DFT results

ScInZr2N4 in R3m, Ga substituting for In, 1 in 4 by DFT (PBEsol) → D(E) averaged from about 0.4 eV below to about 0.4 eV above E$_F$ 0.210 states/eV per atom
Ti$_4$CrMoN$_6$ in C2/m, monoclinic by DFT (PBEsol) → D(E) averaged from about 0.4 eV below to about 0.4 eV above E$_F$ 0.457 states/eV per atom, degree of spin polarisation around E$_F$ 4.73 %, maximum local spin moment 1.759 μB
MAX-phase Mo$_2$GaC, N-for-C substitution ($\mathrm{N_{C}}$), dopant: N, 25% by r2SCAN meta-GGA → D(E) averaged from about 0.4 eV below to about 0.4 eV above E$_F$ 0.589 states/eV per atom
AuInO2 in R-3m, N substituting for O, 7.14% N by optB86b-vdW → D(E) averaged from about 0.4 eV below to about 0.4 eV above E$_F$ 0.276 states/eV per atom
β-Nb$_2$N, Bi-for-Nb substitution ($\mathrm{Bi_{Nb}}$), 1 out of 18 by DFT (PBEsol) → D(E) averaged from about 0.4 eV below to about 0.4 eV above E$_F$ 0.466 states/eV per atom
La$_2$Pt$_3$AuSi$_4$ in Amm2, orthorhombic by DFT (PBE) → D(E) averaged from about 0.4 eV below to about 0.4 eV above E$_F$ 0.397 states/eV per atom
TiSSe in P$\bar{3}$m1, trigonal, Br-for-S substitution ($\mathrm{Br_{S}}$), 1 out of 8 by DFT-LDA (remark: doubtful) → D(E) averaged from about 0.4 eV below to about 0.4 eV above E$_F$ 0.463 states/eV per atom
NbMo in Cmmm, orthorhombic, neutral Nb antisite on the Mo site ($\mathrm{Nb_{Mo}}$), 32-atom simulation cell by DFT (PBE) → D(E) averaged from about 0.4 eV below to about 0.4 eV above E$_F$ 0.725 states/eV per atom
Cu$_2$OSe in C2, monoclinic, S-for-Se substitution ($\mathrm{S_{Se}}$), 1 out of 8 by DFT-LDA → D(E) averaged from about 0.4 eV below to about 0.4 eV above E$_F$ 0.388 states/eV per atom
Ti4Co7Ge6 in Im-3m by DFT (PBEsol) → D(E) averaged from about 0.4 eV below to about 0.4 eV above E$_F$ 0.624 states/eV per atom
C14 TiFe$_2$ by DFT-LDA → D(E) averaged from about 0.4 eV below to about 0.4 eV above E$_F$ 1.302 states/eV per atom, degree of spin polarisation around E$_F$ -6.94 %, maximum local spin moment 0.632 μB [experiment: ordered moment 1.4 μB (for Fe, the largest, on the 6h site, at 4 K)]
NbWSe$_4$ in P$\bar{6}$m2, hexagonal, neutral Se vacancy ($\mathrm{V_{Se}}$) (next to 3 W), 24-atom simulation cell by GFN1-xTB (tight binding) → D(E) averaged from about 0.4 eV below to about 0.4 eV above E$_F$ 0.596 states/eV per atom
Ga$_4$As$_3$Bi in Pmm2, orthorhombic, Si-for-As substitution ($\mathrm{Si_{As}}$) (site 1 of 2), dopant: Si, 8.33% by DFT (PBEsol) → D(E) averaged from about 0.4 eV below to about 0.4 eV above E$_F$ 0.095 states/eV per atom
Ni3S4 in I41/amd by DFT-LDA → D(E) averaged from about 0.4 eV below to about 0.4 eV above E$_F$ 0.608 states/eV per atom
NbSi$_7$C$_8$ in P3m1, trigonal by SCAN → D(E) averaged from about 0.4 eV below to about 0.4 eV above E$_F$ 0.110 states/eV per atom
HfZr$_4$TiN$_6$ in Cm, monoclinic, Se-for-N substitution ($\mathrm{Se_{N}}$) (site 4 of 6), dopant: Se, 8.33% by r2SCAN meta-GGA → D(E) averaged from about 0.4 eV below to about 0.4 eV above E$_F$ 0.321 states/eV per atom